Computed values

When unstrained Si3N4 (P63/m) is measured, the volume is 10.40 Å³/atom (295 K, diffraction). According to r²SCAN, cubic trisilicon tetranitride (uniaxial strain ε = +2.4% along [001]) has an average volume per atom of 8.4 A^3/atom.
At the MACE-MPA-0+D3(BJ) (machine-learned potential) level, cubic barium gallium tantalum oxide Ba<sub>2</sub>GaTaO<sub>6</sub> (Fm-3m) shows an average volume per atom of 13.3 A^3/atom.
At the HSE06+D3(BJ) level, monoclinic Pt2 S4 Se4 Ti1 Zr1 (C2/m) (remark: doubtful) shows a m<sub>e</sub>* of 0.27 mₑ.
At the OFR2 level, NiSi2 (Fm-3m) shows a theoretical bandgap energy of 0.00 eV.